Computed values

formula  space group  system  functional  remark  result  experiment
ZnSO4  Pnma  -3% biaxial strain in the (100) plane  GGA-PBE  -  calculated smallest direct gap 4.017 eV  -
Al4P3As  Amm2  +2.4% uniaxial strain along [010], other dimensions held  r²SCAN  -  calculated smallest direct gap 1.686 eV  -
SnGe₂SiO₈  #47  -  GGA-PBEsol  -  calculated smallest direct gap 1.128 eV  -
Hf₃S₄Se₂  #164  biaxial ε_∥ = +1%, (0001) plane  HSE  -  calculated smallest direct gap 1.798 eV  -
CuAu-ordered Ga₂PAs  -  -  HSE  -  calculated smallest direct gap 1.500 eV  GaP0.5As0.5 (alloy, F-43m): smallest direct gap 2.04 eV (polycrystal, 1e+17 carriers per cm³, 300 K, electroreflectance)
Ag₂S  #63  -  PBE0  -  calculated smallest direct gap 2.505 eV  Ag2S (P21/c): band gap 1.0 eV (300 K)
HfGe4SiN8  R3m  -0.8% biaxial strain in the (10-10) plane  DFT-LDA  -  calculated smallest direct gap 1.946 eV  -
HfSn₂SSe₅  -  ultrathin sheet  GGA-PBEsol  -  calculated smallest direct gap 0.904 eV  -
β-Si₃N₄  #176  shear strain of +3% between the [11̄00] and [112̄0] directions  GGA-PBE  -  calculated smallest direct gap 4.440 eV  unstrained Si3N4 (Fd-3m): band gap 4.85 eV (powder, soft X-ray emission and absorption)
HfPtSe₄  #10  biaxial ε_∥ = +2.4%, (100) plane  HSE  doubtful  calculated smallest direct gap 1.095 eV  -
K₅CuSe₃  #189  -  HSE  -  calculated smallest direct gap 1.639 eV  -
ZrSiC₂  #186  biaxial ε_∥ = -1%, (101̄0) plane  GGA-PBE  doubtful: the k-points may have missed a band edge, or a crossing of bands  calculated smallest direct gap 0.720 eV  -
SnGeO₄  #65  (001) plane strained biaxially by +2%, remaining dimensions unchanged  PBE0@PBE  -  calculated smallest direct gap 3.063 eV  -
B₆N₅P  #8  biaxial ε_∥ = +1.2%, (001) plane  HSE06@PBE  -  calculated smallest direct gap 3.129 eV  -
Na₃SbSeS₃  #160  -  mBJ  -  calculated smallest direct gap 2.647 eV  -
GaAlO₃  #148  -  HSE06@PBE  -  calculated smallest direct gap 5.554 eV  GaAlO3 (alloy, R-3c): band gap 6.45 eV (film, XPS energy-loss onset)
In₂GaSe₂S  -  ultrathin sheet, uniaxial strain ε_xx = -1.5%, x ∥ shortest lattice vector  HSE06@PBE  -  calculated smallest direct gap 2.406 eV  -
tetragonal perovskite SrHfO₃  -  -  PBE0@PBE  -  calculated smallest direct gap 6.726 eV  SrHfO3 (Pnma): band gap 6.1 eV (film, spectroscopic ellipsometry)
RbPbI₂Br  #123  under an applied pressure of 3 GPa  PBE0@PBE  -  calculated smallest direct gap 2.176 eV  -
LuCrO3  R-3  on the lattice of LaCrO3  HSE  -  calculated smallest direct gap 3.664 eV; largest spin moment on one atom 2.885 μB  unstrained LuCrO3 (orthorhombic perovskite (GdFeO3 type), Pnma): ordered moment 2.76 μB (for Cr, 1.5 K, neutron powder diffraction)
Pb₂Hg₃SeTe₄  #44  shear strain of +2.4% between the [001] and [100] directions  HSE  -  calculated smallest direct gap 1.223 eV  -
karrooite (MgTi₂O₅)  #63  (001) plane strained biaxially by +2%, remaining dimensions unchanged  DFT-LDA  -  calculated smallest direct gap 2.645 eV  unstrained MgTi2O5 (pseudobrookite, Cmcm): band gap 3.4 eV
zinc-blende SiGe  #216  -  HSE  -  calculated smallest direct gap 2.574 eV  -
Sc₂AlGa₃N₆  #10  -  GGA-PBEsol  -  calculated smallest direct gap 1.450 eV  -